| Crystal | Symmetry | System | Method | Remark | Result | lab value |
|---|---|---|---|---|---|---|
| Tl3Cs2Cl5 | #12 | (100) facet, 13.3 Å thick film | HSE06 | - | calculated smallest direct gap 4.068 eV | - |
| TiSn3S2Se6 | - | Te substituting for S (next to 2 Sn and 1 Ti) in a sheet, 25% Te | HSEsol | - | calculated width of the largest electronic gap close to EF 0.616 eV; calculated HOMO-LUMO gap 0.616 eV | - |
| GaAlZn2Ag2Te6 | #1 | - | HSE06 | - | calculated Eg 1.1 eV | - |
| MgYRh | P-62m | - | PET-OMAD-S (machine-learned potential) | - | bulk modulus B0 83 GPa | - |
| GaInAl2TeSe3 | #6 | - | SCAN+rVV10 | doubtful: it includes the strain energy of another functional's geometry | heat of formation -0.6 eV per atom | - |
| ordered Ga0.25Al0.75Sb | #121 | Te atom occupying a Sb lattice site, 1 in every 20 substituted | HSE06 | doubtful: it includes the strain energy of another functional's geometry | substitution energy E_sub 0.5 eV | - |
| Pt6Rh2Ru | #12 | neutral vacant Pt site (next to 6 Pt, 5 Rh and 1 Ru), 36 atoms/cell | HSE06 | - | N(E) within ~0.4 eV of EF 0.976 states/eV per atom | - |
| Mo5Nb3CN7 | #6 | neutral vacant Mo site (site 1 of 5), 32-atom supercell, elemental reference states | optB88-vdW | doubtful: it includes the strain energy of another functional's geometry | ΔEf 3.4 eV | - |
| Tl2YAcSe4 | #10 | Hg atom occupying a Tl lattice site (site 1 of 2), 1 in every 8 substituted | HSE06 | doubtful: a hybrid seldom loses a moment, so this one has probably kept a false state from its start | calculated width of the largest electronic gap close to EF 1.375 eV; calculated HOMO-LUMO gap 0.000 eV; net spin magnetization integrated over the cell 0.000 Bohr magnetons; maximum atom-resolved spin moment 0.000 Bohr magnetons | - |
| SnTa4C2P | #187 | - | PBEsol | - | bulk modulus B0 212 GPa | - |
| GaCuPt4 | #12 | (100) facet, 11.0 Å thick film | mBEEF | doubtful: it includes the strain energy of another functional's geometry | E_surf 1.7 J m⁻² | - |
| CuNi6Ru | #123 | neutral vacant Ru site, 32 atoms/cell | PBEsol+DMFT | - | largest long-lived d-shell local moment in the paramagnetic state 0.368 Bohr magnetons; max. instantaneous d moment 1.571 Bohr magnetons | - |
| GaCd2CuS4 | #8 | neutral Cu-on-Ga antisite defect, 32 atoms/cell | r2SCAN | - | average outward movement of the atoms coordinating the defect site 0.001 Å; maximum atomic displacement in the host lattice 0.103 Å | - |
| Cr2FeSe4 | #12 | (110) facet, 13.6 Å thick film | PBEsol+DMFT | - | largest long-lived d-shell local moment in the paramagnetic state 3.452 Bohr magnetons; max. instantaneous d moment 3.684 Bohr magnetons | - |
| Zn2CdMg2Te5 | #119 | Bi atom occupying a Mg lattice site, 1 in every 6 substituted | r2SCAN | - | net spin magnetization integrated over the cell 1 Bohr magnetons; maximum atom-resolved spin moment 0.360 Bohr magnetons | - |
| MoTiSeTe3 | #2 | neutral vacant Se site, 24 atoms/cell | r2SCAN+rVV10 | - | average outward movement of the atoms coordinating the defect site 0.382 Å; maximum atomic displacement in the host lattice 0.644 Å | - |
| GaRhZr | #38 | - | r2SCAN | - | mean atomic volume 17 A^3/atom | - |
| Al2InSb3 | #6 | neutral In-on-Al antisite defect (site 1 of 4), 48-atom supercell, elemental reference states | r2SCAN | - | ΔEf 0.1 eV | - |
| RhSn2 | Fm-3m | - | r2SCAN | - | mean atomic volume 21 A^3/atom | RhSn2 (I4/mcm): volume = 19.37 Å³/atom (diffraction) |
| Al4Nb | #8 | - | SevenNet-l3i5 (machine-learned potential) | - | polycrystalline shear modulus in the Voigt-Reuss-Hill approximation 26.70 GPa; Hill-averaged Young's modulus 73.10 GPa; highest zone-center phonon frequency of the computed cell 355.8 cm^-1; νH 0.369; aggregate compressional wave velocity VP 5.720 km/s; transverse sound velocity vt of the polycrystalline aggregate 2.607 km/s | - |
| InBaSb | #62 | (100) facet, 8.2 Å thick film | HSEsol | - | calculated Eg 0.0 eV | - |
| Al9MoNbTa | #8 | neutral vacant Al site (next to 8 Al, 3 Mo and 1 Ta), 36 atoms/cell | PBEsol | - | N(E) within ~0.4 eV of EF 0.245 states/eV per atom; net spin magnetization integrated over the cell 0.000 Bohr magnetons; maximum atom-resolved spin moment 0.000 Bohr magnetons | - |
| LiSrSb | P4/nmm | - | r2SCAN | - | bulk modulus B0 36 GPa | - |
| Ru2TaTi | #65 | Mn atom occupying a Ru lattice site (site 1 of 2), 1 in every 12 substituted | HSE06 | doubtful: it includes the strain energy of another functional's geometry | substitution energy E_sub 1.6 eV | - |